At the MACE-MPA-0 (machine-learned potential) level, rhombohedral Pb2ZrHfO6 in R3m shows a volume of 15 Å³ per atom.
At the DFT (PBE) level, cubic CaCl2 in Fm-3m shows a volume of 26 Å³ per atom. When CaCl2 (Pnnm) is measured, the volume is 28.09 Å³/atom (diffraction).